In<sub>6</sub>P<sub>3</sub>AsSb<sub>2</sub> in P3m1 by PBEsol => volume 28.8 Å³ per atom
Cs3CuF6 in P-1, at 6 GPa by PBEsol => volume 17.7 Å³ per atom
GaNaSTe in P-3m1 by LDA => E<sub>form</sub> -0.25 eV/atom
AuLaNaSb in F-43m by HSEsol => computed min. direct gap 0.612 eV
chalcopyrite MgSiP<sub>2</sub>, +2% strain applied along the [100] axis by LDA => computed band-gap energy 1.18 eV; vs observed: unstrained MgSiP2 (chalcopyrite, I-42d): band gap = 2.34 eV (UV-vis-NIR transmittance)
RbCd4P2As in R-3m, +1.5% biaxial strain in the (0001) plane by PBEsol => lowest ω<sub>opt</sub>(Γ) (< 0 if imaginary) 33.98 cm-1
GeAs<sub>2</sub>Te<sub>4</sub> in R-3m, under biaxial strain of +2.4% in the (0001) plane, other dimensions fixed by r2SCAN+rVV10 => strain-induced change in total energy 11.51 meV atom⁻¹, mean in-plane stress σ<sub>∥</sub> (positive = tensile) 2.619 GPa
In<sub>2</sub>PSb in Pmn2<sub>1</sub> by r²SCAN => calculated density 5.262 g/cm³, mean nearest-neighbour distance 2.627 Å, a-axis length 4.385 Å, unit-cell edge length b 7.639 Å, c 7.205 Å, ⟨d⟩ from the In site to its 4 NNs 2.703 Å